First-principles data

At the BLYP level, FeCo2Rh (I-4m2) shows a mean density of states in a window of roughly ±0.2 eV centred on EF of 1.581 states/eV per atom, a ⟨vF⟩ of 2.291 10⁵ m/s, a spin polarization ratio near the Fermi energy of 0.37 % and a max. atomic spin moment ms of 2.436 μB.

According to optB86b-vdW, V₂MoTe₆ (C2/m) (remark: doubtful) has a mean density of states in a window of roughly ±0.2 eV centred on EF of 0.426 states/eV per atom.

According to BEEF-vdW, YGa (Cmcm) (+2% [100] uniaxial strain, lateral dimensions fixed) has a mean density of states in a window of roughly ±0.2 eV centred on EF of 0.836 states/eV per atom and a ⟨vF⟩ of 2.924 10⁵ m/s.

At the DFT (LDA) level, Mg₄Ni₃In (P4/mmm) (lattice parameters set to Mg₄Pd₃In values) shows a mean density of states in a window of roughly ±0.2 eV centred on EF of 0.527 states/eV per atom.

According to DFT-HSE06, La₃Cu₂Sn₄ (C2/m) (ε_biax = +1% in the (100) plane) has a mean density of states in a window of roughly ±0.2 eV centred on EF of 0.307 states/eV per atom, an E_strained − E_unstrained of 2.545 meV atom⁻¹ and a half-trace of the in-plane stress tensor (compression negative) of 1.501 GPa.

At the DFT-HSE06 level, TiNb₅Al₂ (P4̄m2) shows a mean density of states in a window of roughly ±0.2 eV centred on EF of 1.065 states/eV per atom.

At the r2SCAN+rVV10 level, Y₃Pd₂Mg (P4/mmm) (lattice parameters set to Y₃Pd₂Al values) shows a mean density of states in a window of roughly ±0.2 eV centred on EF of 0.653 states/eV per atom.

At the WC level, hexagonal tantalum diboride shows a mean density of states in a window of roughly ±0.2 eV centred on EF of 0.329 states/eV per atom and a ⟨vF⟩ of 8.806 10⁵ m/s.

According to HISS+SOC, MAX-phase Ti₂GaN (uniaxial strain ε = +1.6% along [11̄00]) has a mean density of states in a window of roughly ±0.2 eV centred on EF of 0.328 states/eV per atom.

According to rMS-RPBEl, CoNi₃GeSi₃ (R3) (ε_biax = +3% in the (0001) plane) has a mean density of states in a window of roughly ±0.2 eV centred on EF of 0.340 states/eV per atom.

At the rev-vdW-DF2 level, Nb4MnCrB4 (P4/m) shows a mean density of states in a window of roughly ±0.2 eV centred on EF of 0.448 states/eV per atom.

According to r2SCAN-L, D019 Fe₃Ge (P6₃/mmc) has a mean density of states in a window of roughly ±0.2 eV centred on EF of 0.542 states/eV per atom, a spin polarization ratio near the Fermi energy of -20.07 % and a max. atomic spin moment ms of 2.246 μB. In experiments on it, the ordered moment is 2 μB (hexagonal kagome, Mn3Sn type, for Fe).

At the DFT-PBEsol level, WSiC₂ (P6₃mc) (lattice parameters set to TiSiC₂ values) shows a mean density of states in a window of roughly ±0.2 eV centred on EF of 0.558 states/eV per atom.

At the DFT-HSE06 level, RuPt₆Ni (P4/mmm) shows a mean density of states in a window of roughly ±0.2 eV centred on EF of 0.434 states/eV per atom, a spin polarization ratio near the Fermi energy of -20.73 % and a max. atomic spin moment ms of 2.653 μB.

At the rev-vdW-DF2 level, GeSc₂Te₄ (R3̄m) shows a mean density of states in a window of roughly ±0.2 eV centred on EF of 1.023 states/eV per atom and a structural energy difference relative to the R3m form of 584.8 meV atom⁻¹.

At the DFT-r2SCAN level, Sc4MoIr3 (I4/mmm) shows a mean density of states in a window of roughly ±0.2 eV centred on EF of 0.654 states/eV per atom.